Computed values

Q: What does DFT-LDA give for Hg2La (P6/mmm) (-3% biaxial strain in the (0001) plane)?
A: The mean density of states in a window of roughly ±0.2 eV centred on EF is 0.757 states/eV per atom, the average electron speed at the Fermi level is 5.052 10⁵ m/s and the mean in-plane normal stress in the tension-positive convention is -4.265 GPa.

Q: What does DFT (PBEsol) give for MgCu4Sn-type Ni4GdMg (remark: doubtful: the average over energy may be far from the value at the Fermi level itself, and can even change the other way)?
A: The mean density of states in a window of roughly ±0.2 eV centred on EF is 0.894 states/eV per atom.

Task: estimate the r2SCAN meta-GGA result for ZrTiSe4 (I-4m2).
Answer: mean density of states in a window of roughly ±0.2 eV centred on EF 0.146 states/eV per atom

Q: What does DFT (PBE) give for vanadium monoselenide (VSe) (P6_3/mmc) (remark: not the ground state)?
A: The mean density of states in a window of roughly ±0.2 eV centred on EF is 0.749 states/eV per atom, the average electron speed at the Fermi level is 2.687 10⁵ m/s, the DOS spin polarization near EF is 50.79 %, the largest on-site spin moment is 2.013 μB, the Drude plasma energy ħω_p averaged over directions is 3.275 eV and the intraband plasma frequency ωp (E ∥ ab) is 2.117 eV.

Q: What does TPSS give for Ti4CN3 (Cmmm) (+1% biaxial strain in the (100) plane, other dimensions held)?
A: The mean density of states in a window of roughly ±0.2 eV centred on EF is 0.379 states/eV per atom.

Task: estimate the SCAN result for Cd3CTe (Pmmm).
Answer: mean density of states in a window of roughly ±0.2 eV centred on EF 0.221 states/eV per atom

Task: estimate the DFT (PBEsol) result for Co4WTi (F-43m).
Answer: mean density of states in a window of roughly ±0.2 eV centred on EF 1.584 states/eV per atom, DOS spin polarization near EF -10.66 % and largest on-site spin moment 0.316 μB

Q: What does DFT (PBE) give for TaScC2 (P6_3/mmc) (+1% biaxial strain in the (11-20) plane, other dimensions held)?
A: The mean density of states in a window of roughly ±0.2 eV centred on EF is 0.161 states/eV per atom, the strain energy is 3.829 meV per atom and the mean in-plane normal stress in the tension-positive convention is 5.246 GPa.

Task: estimate the PBE+D3(BJ) result for MoTaSSe3 (P3m1).
Answer: mean density of states in a window of roughly ±0.2 eV centred on EF 0.441 states/eV per atom

Q: What does rev-vdW-DF2 give for V2Si3C3Sn2 (P3m1)?
A: The mean density of states in a window of roughly ±0.2 eV centred on EF is 0.712 states/eV per atom, the DOS spin polarization near EF is 11.30 % and the largest on-site spin moment is 1.670 μB.

Task: estimate the DFT-LDA result for NbMoSSe3 (P3m1) (+1% biaxial strain in the (0001) plane, other dimensions held).
Answer: mean density of states in a window of roughly ±0.2 eV centred on EF 0.458 states/eV per atom

Task: estimate the DFT-LDA result for Ga4AgPt (P4/mmm).
Answer: mean density of states in a window of roughly ±0.2 eV centred on EF 0.385 states/eV per atom

Task: estimate the DFT (PBEsol) result for Sn4Cu2AuCo (P2/m).
Answer: mean density of states in a window of roughly ±0.2 eV centred on EF 0.492 states/eV per atom

Q: What does DFT-LDA give for Co3PtSiGe3 (Pm)?
A: The mean density of states in a window of roughly ±0.2 eV centred on EF is 0.403 states/eV per atom.

Task: estimate the DFT (PBE) result for Ba2AlAsSe6 (P4/mmm).
Answer: mean density of states in a window of roughly ±0.2 eV centred on EF 0.676 states/eV per atom

Task: estimate the DFT (PBEsol) result for Fe2Co5Ni (P4/mmm) (+1% uniaxial strain along [001]).
Answer: mean density of states in a window of roughly ±0.2 eV centred on EF 1.117 states/eV per atom, DOS spin polarization near EF -63.10 %, largest on-site spin moment 2.362 μB, strain energy 0.591 meV per atom and uniaxial tensile stress (negative in compression) 2.003 GPa

Q: What does DFT (PBEsol) give for NiCo2Ir (Pmm2)?
A: The mean density of states in a window of roughly ±0.2 eV centred on EF is 1.033 states/eV per atom, the average electron speed at the Fermi level is 2.652 10⁵ m/s, the DOS spin polarization near EF is -33.53 % and the largest on-site spin moment is 1.935 μB.

In experiments on ZrAl3 (I4/mmm) at ambient pressure, the melting point is 1853 K.
Q: What does r2SCAN meta-GGA give for tetragonal zirconium trialuminide (at 5 GPa)?
A: The mean density of states in a window of roughly ±0.2 eV centred on EF is 0.248 states/eV per atom and the m.p. is 2153 K.

Task: estimate the DFT-LDA result for Ru2AsSe (Pmm2) (on the lattice of Ru2AsS).
Answer: mean density of states in a window of roughly ±0.2 eV centred on EF 0.504 states/eV per atom and average electron speed at the Fermi level 3.823 10⁵ m/s

Task: estimate the DFT (PBE) result for Zn4Mn3Fe (P4/mmm) (+1% biaxial strain in the (001) plane).
Answer: mean density of states in a window of roughly ±0.2 eV centred on EF 0.618 states/eV per atom, DOS spin polarization near EF -38.32 % and largest on-site spin moment 2.856 μB

Task: estimate the DFT (PBE) result for strontium digallide (SrGa2) (P6/mmm).
Answer: mean density of states in a window of roughly ±0.2 eV centred on EF 0.444 states/eV per atom and average electron speed at the Fermi level 5.527 10⁵ m/s

When unstrained MnS (α, Fm-3m) is measured, the ordered moment is 5 μB (for Mn, low temperature, neutron diffraction).
Task: estimate the DFT (PBE) result for rock-salt manganese monosulfide (on the lattice of MnSe).
Answer: mean density of states in a window of roughly ±0.2 eV centred on EF 0.303 states/eV per atom, average electron speed at the Fermi level 3.468 10⁵ m/s, DOS spin polarization near EF 24.05 % and largest on-site spin moment 4.387 μB

In the lab, unstrained Fe0.5Ni0.5 (alloy, Fm-3m) shows an ordered moment of 2.6 μB (for Fe, neutron diffraction and magnetometry).
Task: estimate the revTPSS result for FeNi (R-3m) (+1.5% biaxial strain in the (0001) plane).
Answer: mean density of states in a window of roughly ±0.2 eV centred on EF 0.893 states/eV per atom, average electron speed at the Fermi level 3.518 10⁵ m/s, DOS spin polarization near EF -64.27 % and largest on-site spin moment 2.573 μB

Task: estimate the LAK result for Heusler SnCo2Ti (Fm-3m) (at 4.5 GPa) (remark: doubtful).
Answer: mean density of states in a window of roughly ±0.2 eV centred on EF 0.185 states/eV per atom

Task: estimate the WC result for NdTlTe2 (R-3m).
Answer: mean density of states in a window of roughly ±0.2 eV centred on EF 4.043 states/eV per atom, average electron speed at the Fermi level 0.317 10⁵ m/s, DOS spin polarization near EF 98.72 % and largest on-site spin moment 3.224 μB

Q: What does DFT (PBE) give for CoNiSi (F-43m)?
A: The mean density of states in a window of roughly ±0.2 eV centred on EF is 1.507 states/eV per atom, the average electron speed at the Fermi level is 1.987 10⁵ m/s, the DOS spin polarization near EF is -63.07 % and the largest on-site spin moment is 1.191 μB.

Q: What does rSCAN give for PdPt3GeSi3 (Pm) (+2% uniaxial strain along [010])?
A: The mean density of states in a window of roughly ±0.2 eV centred on EF is 0.229 states/eV per atom.

Task: estimate the DFT (PBEsol) result for Ni3Co3FeMn (R-3m) (remark: doubtful).
Answer: mean density of states in a window of roughly ±0.2 eV centred on EF 1.093 states/eV per atom

Q: What does DFT (PBEsol) give for Ti3HfN2 (Amm2) (+1% uniaxial strain along [010], other dimensions held)?
A: The mean density of states in a window of roughly ±0.2 eV centred on EF is 0.478 states/eV per atom, the strain energy is 1.424 meV per atom and the uniaxial tensile stress (negative in compression) is 3.805 GPa.

Q: What does DFT-LDA give for GaAgSeTe (P4mm)?
A: The mean density of states in a window of roughly ±0.2 eV centred on EF is 0.551 states/eV per atom and the average electron speed at the Fermi level is 5.605 10⁵ m/s.

Task: estimate the DFT (PBE) result for MoCrNi2 (P4/mmm) (remark: doubtful).
Answer: mean density of states in a window of roughly ±0.2 eV centred on EF 1.276 states/eV per atom and average electron speed at the Fermi level 2.763 10⁵ m/s

Task: estimate the DFT (PBEsol) result for Mn4ScEuP4 (P2/m) (+1.6% uniaxial strain along [010]).
Answer: mean density of states in a window of roughly ±0.2 eV centred on EF 0.785 states/eV per atom, DOS spin polarization near EF 18.99 %, largest on-site spin moment 6.351 μB, strain energy 1.471 meV per atom and uniaxial tensile stress (negative in compression) 2.095 GPa